First-principles data

formula  symmetry  system  functional  remark  result  experiment
matlockite-type SrFCl  P4/nmm  -  PBEsol  -  lattice parameter a 4.092 angstrom; c-axis lattice parameter 6.916 angstrom; density 4.075 g/cc; average distance from each atom to its closest neighbor 2.669 angstrom  a = 4.11 Å (E0_1 type)
AuAg₃  Pmmn  +1.2% uniaxial deformation along [010]  EAM (force field)  -  average volume per atom 17.0 Å3/atom  -
rock-salt magnesium monoxide  -  -  PBE+D3(BJ)  -  average volume per atom 9.3 Å3/atom  volume 9.35 Å³/atom (300 K, diffraction)
elpasolite cesium lithium lanthanum chloride  Fm3̄m  -  vdW-DF-cx  -  average volume per atom 30.1 Å3/atom  -
TiRuIrAl  P4mm  -  PET-OMat-S (machine-learned potential)  -  formation energy per atom -0.89 eV per atom  -
stannite AZTS  -  (110) plane strained biaxially by +1.5%  HSE06@PBE  -  computed minimum direct band gap 1.162 eV  -
ordered Sn₁.₅Ge₁.₅N₄  R3  (0001) plane strained biaxially by -1.6%  PET-OMat-S (machine-learned potential)  -  average volume per atom 13.3 Å3/atom  -
Ga₃PAs₂  P3m1  -  r²SCAN+D3(BJ)  -  computed E_gap 1.54 eV  -
ordered HgSe₀.₈Te₀.₂  I4̄m2  +2% uniaxial deformation along [001]  r²SCAN+D4  -  average volume per atom 30.4 Å3/atom  -
cubic Ba₂BiTaO₆  Fm3̄m  -0.75% uniaxial deformation along [001]  HSE06@PBE  -  computed minimum direct band gap 3.829 eV  Ba2BiTaO6 (R-3): band gap 3.2 eV (film, 40 nm, optical absorption)
AsTe  Fm3̄m  (001) plane strained biaxially by +1%  SevenNet-l3i5 (machine-learned potential)  -  average volume per atom 26.6 Å3/atom  -
Mn₃WP₂As₂  Pm  (001) plane strained biaxially by +2.4%  PBEsol  -  average volume per atom 13.8 Å3/atom  -
WMn3Co4P4  Pm  +0.75% biaxial strain in the (100) plane  PBEsol  -  DOS within ~0.4 eV of EF 0.591 states/eV per atom; spin polarisation in the vicinity of the Fermi level -10.54 %; largest single-site spin moment (m_max) 3.006 μ_B  -
D03 Fe3Ga  Fm-3m  -  PBEsol  -  formation energy per atom -0.13 eV per atom  -
cubic perovskite RbVF₃  -  -  PBEsol  -  magnetic moment 0.00 Bohr magnetons per atom  -
copper iron tin sulphide (Cu₂FeSnS₄)  Fmm2  (001) plane strained biaxially by +1.5%  PBE  -  lattice parameter a 7.844 angstrom; b lattice parameter 7.852 angstrom; c-axis lattice parameter 10.53 angstrom; density 4.402 g/cc; average distance from each atom to its closest neighbor 2.332 angstrom; shortest Fe–neighbor distance in the first coordination shell 2.299 angstrom  unstrained Cu2FeSnS4 (tetragonal (stannite), I-42m): density 4.44 g/cm³ (calculated from lattice parameters, X-ray)
AlBNAs  P-6m2  -  vdW-DF-cx  -  average volume per atom 16.2 Å3/atom  -
TaNb6N7  R-3m  -  PET-MAD-S 1.6 (machine-learned potential)  without LO-TO splitting  highest Γ-point phonon frequency 535 1/cm  -
La2ScBiO6  P4/mmm  at 3 GPa  revPBE  -  DOS within ~0.2 eV of EF 0.457 states/eV per atom  -
ordered Hf₀.₂₅Zr₀.₇₅O₂  Immm  -  SevenNet-l3i5 (machine-learned potential)  -  lowest ω_opt(Γ) (< 0 if imaginary) 84.54 1/cm  -
NbCo2Mo  P4mm  -  PET-OMat-S (machine-learned potential)  -  formation energy per atom 0.06 eV per atom  -
MgPbPt6O8  Pm-3  -  LDA (VWN)  doubtful  DOS within ~0.4 eV of EF 0.251 states/eV per atom  -
GdTiGe  I4/mmm  (001) plane strained biaxially by -1%  PBEsol  -  DOS within ~0.2 eV of EF 0.935 states/eV per atom; spin polarisation in the vicinity of the Fermi level -11.09 %; largest single-site spin moment (m_max) 7.027 μ_B; total energy per atom referenced to zero strain 2.523 meV atom⁻¹; mean in-plane normal stress in the tension-positive convention -1.669 GPa  -
ordered Mg₀.₅Zn₀.₅O  P4̄m2  (001)-plane biaxial strain: +1.5%, cell clamped out of plane  r2SCAN  -  ε(0) 7.4  -